In2SbBi (R3m, #160), +1.6% biaxial strain in the (0001) plane by PBE+D3(BJ) → calculated bandgap energy 0.00 eV
Ga3AlAsSb3 (R3m, #160), +3% biaxial strain in the (0001) plane by BLYP+D3 → calculated bandgap energy 0.16 eV
alpha-Ga2O3 (R-3c) by PBE0@PBE → calculated bandgap energy 5.15 eV [measured: band gap 5.1 eV (α, corundum)]
In2Al8P5Sb5 (Cm, #8), +4.5% uniaxial strain along [010] by HSE06@PBE → calculated bandgap energy 1.25 eV
Sn3SiC4 (P-43m, #215), +2.4% biaxial strain in the (001) plane, other dimensions held by HSE06 → calculated bandgap energy 2.08 eV
TiNb3Li4 (Im-3m, #229), -2% biaxial strain in the (111) plane by PBE → calculated bandgap energy 0.00 eV
MnTe (P63/mmc, #194), -2% uniaxial strain along [11-20] by LDA (remark: not the ground state) → calculated bandgap energy 0.00 eV [measured: MnTe (P63/mmc): band gap 1.3 eV (roughly, an indirect gap, at liquid-helium temperature, on a bulk sample)]
NbVO5 (Cm, #8), +2.25% shear strain between [010] and [100] by PBEsol → calculated bandgap energy 1.66 eV